Benchmark for C7H13ClOPdS (P-1)

### Volume
| source | value | notes |
|---|---|---|
| r²SCAN+rVV10 | 9.35 Å³/atom | calculated |
| lab | 9.89 Å³/atom | 173 K, diffraction |